Simulation summary

TlLu2SCl5 in P-1; PBE; formation energy -2.0 eV/atom
tetragonal LaOsAl4Si2 in P4/mmm, No. 123; PBE; volume 19 Å³/atom
BaAuBi in F-43m; r2SCAN+rVV10; computed band gap 0.0 eV
anti-K2NiF4-type Ca4P2O; r2SCAN; volume 22 Å³/atom
LiCu2As2 in C2/m; r2SCAN+rVV10; net magnetic moment 0.0 μB/atom
trigonal V2Fe3In in P-3m1, No. 164; PBEsol; net magnetic moment 0.0 μB/atom
trigonal MnOsAl in P3m1, No. 156; r2SCAN; net magnetic moment 0.0 μB/atom
rhombohedral LiZn4Sb3 in R-3m, No. 166; PBE; net magnetic moment 0.0 μB/atom
tetragonal chromium(II) selenide in P42/mmc, No. 131; r2SCAN; density 4.56 g/cm³; cohesive energy 3.58 eV/atom; vs lab value: CrSe (P63/mmc): density 6.1 g/cm³
monoclinic YZrF7 in P21, No. 4; r2SCAN; density 3.73 g/cm³; energy above competing phases 19 meV/atom; cohesive energy 6.00 eV/atom
triclinic LiGd2MoO6 in P-1, No. 2; r2SCAN; volume 13 Å³/atom
tetragonal hafnium oxide in I4/mmm, No. 139; r2SCAN; density 5.39 g/cm³; energy above competing phases 223 meV/atom; cohesive energy 7.59 eV/atom; vs lab value: HfO2 (phase not stated): density 10.108 g/cm³ (X-ray diffraction), cohesive energy 7.98 eV per atom (atomization enthalpy at 298 K, from measured heats, thermochemical cycle)
Rb2(OH)Br in P21/m; r2SCAN+rVV10; net magnetic moment 0.0 μB/atom
CsBiF4 in R-3m; r2SCAN; volume 20 Å³/atom
AsTeO4F in P4/n; r2SCAN+rVV10; net magnetic moment 0.0 μB/atom
tetragonal ZrWZn in P-4m2, No. 115; PBE; volume 18 Å³/atom
hexagonal Co2Be3Si in P63/mmc, No. 194; the learned potential PET-OMATPES, at its own relaxed structure and not DFT's; volume in a learned potential, at its own relaxed structure 8.98 Å³ per atom; formation energy in a learned potential, at its own relaxed structures -0.209 eV per atom; energy above rivals in a learned potential, at its own relaxed structures 147 meV per atom
orthorhombic MgAsP in Pna21, No. 33; r2SCAN; density 2.89 g/cm³; energy above competing phases 97 meV/atom; cohesive energy 3.07 eV/atom
SmRhZn in Pnma; r2SCAN; formation energy -0.7 eV/atom
cubic sodium hexafluoroantimonate in Fm-3m, No. 225; PBE; volume 19 Å³/atom; vs lab value: volume 17.13 Å³/atom (diffraction)
trigonal Rb3LaF6 in P-31c, No. 163; r2SCAN; computed band gap 6.7 eV
tetragonal Cs6V2Br5F7 in P4/mmm, No. 123; r2SCAN+U; computed least direct gap 1.13 eV
monoclinic Ba8PbGe3 in Pm, No. 6; PET-OMAD; rise of pressure for each kelvin at fixed volume and 300 K by a learned potential 1.15 MPa/K
CrOBr in Pmmn; r2SCAN+rVV10; density 4.73 g/cm³; energy above competing phases 63 meV/atom; cohesive energy 4.49 eV/atom